In experiments on SnO2 (rutile, P42/mnm), the highest zone-centre phonon is 782 cm⁻¹ (single crystal, B2g, Raman active). We ran MACE-MPA-0+D3(BJ) (machine-learned potential) on anatase-type SnO2 (I41/amd) (remark: without LO-TO splitting) and found that its maximum zone-center phonon frequency (no LO-TO splitting) is 646 1/cm.
When Cd2SSe (P-4m2) (+4.5% biaxial strain in the (001) plane) is calculated with GGA-PBEsol (remark: without LO-TO splitting), the maximum zone-center phonon frequency (no LO-TO splitting) is 248 1/cm.
We ran PET-OMat-S+D3(BJ) (machine-learned potential) on CsAgP2S6 (Imm2) (remark: doubtful: it relaxed to a cell whose proportions differ from the given one's by over 8%; without LO-TO splitting) and found that its maximum zone-center phonon frequency (no LO-TO splitting) is 615 1/cm.
We ran PBE+D3(BJ) on ordered InSe0.5S0.5 (P63mc) (at 2 GPa) (remark: without LO-TO splitting) and found that its maximum zone-center phonon frequency (no LO-TO splitting) is 282 1/cm.
When ordered Hg0.5Zn0.5S (P3m1) (on the lattice of HgZnSe2) is calculated with Stillinger-Weber (force field) (remark: without LO-TO splitting), the maximum zone-center phonon frequency (no LO-TO splitting) is 386 1/cm.
Measurements on LuVO4 (I41/a) find a highest zone-centre phonon of 830 cm⁻¹ (Raman). We ran GGA-PBEsol on scheelite-type lutetium orthovanadate (remark: without LO-TO splitting) and found that its maximum zone-center phonon frequency (no LO-TO splitting) is 825 1/cm.
We ran GGA-PBEsol on TlAlPAs (Pmm2) (remark: without LO-TO splitting) and found that its maximum zone-center phonon frequency (no LO-TO splitting) is 401 1/cm.
Experiment gives Si0.75Ge0.25 (diamond-type random alloy, Fd-3m) a highest zone-centre phonon of 502 cm⁻¹ (film, 300 K, Raman scattering). When GeSi3 (Pmn21) is calculated with Tersoff (force field) (remark: without LO-TO splitting), the maximum zone-center phonon frequency (no LO-TO splitting) is 524 1/cm.